Calculated properties

α-tantalum hemicarbide, at 9 GPa by rSCAN => theoretical energy gap 0.00 eV; vs measured: Ta2C (P-3m1) at ambient pressure: band gap = 0 eV (a metal, no gap)
ordered Hf<sub>0.5</sub>Zr<sub>0.5</sub>VN<sub>2</sub> (Cmmm) by PET-OMat-S (machine-learned potential) (remark: not the ground state; without LO-TO splitting) => highest-frequency Γ mode without LO–TO splitting 657 cm^-1
NaNCO (R3m) by r2SCAN meta-GGA => volume 13.8 A^3/atom; vs measured: volume = 13.93 Å³/atom (diffraction)
6H-silicon carbide, +1.5% uniaxial strain along [0001] by DFT (PBEsol) => lattice parameter along the a axis 3.074 Å, lattice parameter c 15.33 Å, mass per unit volume 3.184 g/cm³, mean NN distance 1.889 Å, shortest C–neighbor distance in the first coordination shell 1.888 Å, largest C–ligand distance in the first coordination shell 1.914 Å; vs measured: unstrained SiC (6H, P63mc): a = 3.081, c = 15.11 Å (ceramic, X-ray diffraction); unstrained SiC (α (6H), P63mc): density = 3.2 g/cm³